{"compound": "ordered Ga0.4Al0.6P", "space_group": "R3m, No. 160", "method": "HSE06", "calculated band gap [eV]": 2.16}
{"compound": "grattarolaite (Fe3PO7)", "system": "(0001) in-plane biaxial strain of -2.25%", "method": "r2SCAN", "remark": "not the ground state", "net magnetic moment [μB/atom]": 1.36}
{"compound": "Sc2Ge2Se2S3", "space_group": "P3m1, No. 156", "system": "(0001) in-plane biaxial strain of +0.5%", "method": "rVV10", "volume [Å³/atom]": 22.7}
{"compound": "Pt3PdSi4", "space_group": "Pm", "system": "on the lattice of Pt3NiSi4", "method": "LDA", "density of states within about 0.2 eV of the Fermi level [states/eV per atom]": 0.216}
{"compound": "Fe-Ir-Pd-Ni compound Fe2IrPd2Ni3", "space_group": "Pmm2, No. 25", "method": "PET-OMat-S (machine-learned potential)", "volume [Å³/atom]": 12.8}
{"compound": "Cs2YTa2O8 (cesium yttrium tantalum oxide)", "space_group": "P4/mmm, No. 123", "method": "SevenNet-0 (machine-learned potential)", "elastic constant C44 [GPa]": 3.24, "Poisson's ratio (Hill average)": 0.340}
{"compound": "Os", "space_group": "P63/mmc, No. 194", "system": "2.5 GPa", "method": "LAK", "density of states within about 0.2 eV of the Fermi level [states/eV per atom]": 0.557, "mean Fermi velocity [10⁵ m/s]": 8.208}
{"compound": "Sr2ZrSnO6 (strontium zirconium tin oxide)", "space_group": "I4/m, No. 87", "system": "(100) in-plane biaxial strain of -0.8%", "method": "rigid-ion Morse (force field)", "volume [Å³/atom]": 13.6}
{"compound": "2H-ZnS", "system": "initial structure: wurtzite", "method": "rev-vdW-DF2", "remark": "doubtful: it includes the strain energy of another functional's geometry", "energy relative to the P63mc (form 1) structure [meV/atom]": 3.20}
{"compound": "ordered PbS0.2Te0.8", "space_group": "C2/m, No. 12", "method": "LDA", "calculated smallest direct gap [eV]": 0.515}
{"compound": "TaNbO5 (tantalum niobium oxide)", "space_group": "C2/m, No. 12", "system": "+1% [010] uniaxial strain", "method": "PBE", "longest distance from Nb to its first shell of neighbours [Å]": 2.236, "mean transverse strain [%]": -0.071}
{"compound": "Zr-Co-In compound Zr2Co2In", "space_group": "P4/mbm, No. 127", "system": "+1.5% [100] uniaxial strain", "method": "PBEsol", "energy relative to the unstrained cell [meV/atom]": 1.550, "uniaxial stress, positive in tension [GPa]": 1.877}
{"compound": "Pd3Au3Sn2", "space_group": "Pmm2", "system": "-0.8% biaxial strain in the (001) plane", "method": "LDA", "density of states within about 0.2 eV of the Fermi level [states/eV per atom]": 0.408}
{"compound": "ordered Ba0.5Sr0.5TiO3", "space_group": "Pmm2, No. 25", "system": "+2.4% [001] uniaxial strain", "method": "rigid-ion Morse (force field)", "remark": "doubtful", "volume [Å³/atom]": 12.6}
{"compound": "ZrS3", "space_group": "P21/m", "system": "-1% biaxial strain in the (001) plane", "method": "MACE-MPA-0+D3(BJ) (machine-learned potential)", "volume [Å³/atom]": 20.4}
{"compound": "Ni3PtSi4", "space_group": "Pm", "system": "-1.2% uniaxial strain along [001]", "method": "r2SCAN", "calculated band gap [eV]": 0.00}
{"compound": "ordered K0.5Na0.5HTe", "space_group": "Pm, No. 6", "system": "+3.6% [010] uniaxial strain", "method": "PBE", "hole mass (harmonic mean over directions) [m_e]": 0.637, "energy relative to the unstrained cell [meV/atom]": -0.055, "uniaxial stress, positive in tension [GPa]": 0.057}
{"compound": "ZnBaAsF", "space_group": "P4/nmm, No. 129", "system": "-1.6% [100] uniaxial strain", "method": "PBE+D4", "calculated smallest direct gap [eV]": 0.336}
{"compound": "CuAuBrI", "space_group": "Pmm2", "method": "PBEsol", "remark": "doubtful", "lattice constant c [Å]": 6.044}
{"compound": "LuCrO3 (lutetium chromium oxide)", "space_group": "Pnma, No. 62", "system": "3 GPa", "method": "PET-OMat-S+D3(BJ) (machine-learned potential)", "remark": "not the ground state", "volume [Å³/atom]": 10.6}
{"compound": "WS2", "space_group": "P63/mmc", "method": "HSE06", "calculated smallest direct gap [eV]": 2.396, "experiment": "smallest direct gap 1.97 eV (spectroscopic ellipsometry)"}
{"compound": "ZrSSe", "system": "sheet", "method": "PBE", "electron affinity [eV]": 5.20}
{"compound": "AgAlO2", "space_group": "P4/mmm", "method": "r2SCAN+D3(BJ)", "calculated band gap [eV]": 0.00, "experiment": "AgAlO2 (β, cristobalite type): band gap 2.95 eV"}
{"compound": "MoCo3", "space_group": "Pm-3m", "method": "PBE", "net magnetic moment [μB/atom]": 0.16}
{"compound": "Sc4YN5 (scandium yttrium nitride)", "space_group": "I4/mmm, No. 139", "system": "+1% [001] uniaxial strain", "method": "PET-OMat-S (machine-learned potential)", "energy relative to the unstrained cell [meV/atom]": 1.141, "uniaxial stress, positive in tension [GPa]": 2.984}
{"compound": "LaBi", "space_group": "Fm-3m", "method": "HSEsol", "calculated band gap [eV]": 0.00, "experiment": "band gap 0 eV (NaCl type, a metal, no gap)"}
{"compound": "CsTlI2 (cesium thallium iodide)", "space_group": "P4/mmm, No. 123", "method": "HSE06@PBE", "calculated band gap [eV]": 3.49}
{"compound": "ordered SnS0.5Se0.5", "space_group": "Pmm2, No. 25", "method": "PBEsol", "lattice constant a [Å]": 4.134, "lattice constant b [Å]": 5.855, "lattice constant c [Å]": 4.173, "density [g/cm³]": 5.729, "mean distance to the nearest neighbour [Å]": 2.850, "shortest distance from S to its first shell of neighbours [Å]": 2.791}
{"compound": "PdCoSi (palladium cobalt silicide)", "space_group": "Amm2, No. 38", "method": "r2SCAN+rVV10", "net magnetic moment [μB/atom]": 0.34}
{"compound": "Rh-Al compound RhAl3", "space_group": "Pm-3m, No. 221", "method": "WC", "bulk modulus [GPa]": 146}
{"compound": "Ba3ZrHf2O9 (barium zirconium hafnium oxide)", "space_group": "Cmmm, No. 65", "system": "fixed Ba3ZrTi2O9 cell", "method": "PBE", "mean distance to the nearest neighbour [Å]": 2.209, "mean distance from the Hf site to its 6 nearest neighbours [Å]": 2.042}
{"compound": "D03 AlCu3", "method": "LAK", "density of states within about 0.2 eV of the Fermi level [states/eV per atom]": 0.265, "mean Fermi velocity [10⁵ m/s]": 12.01}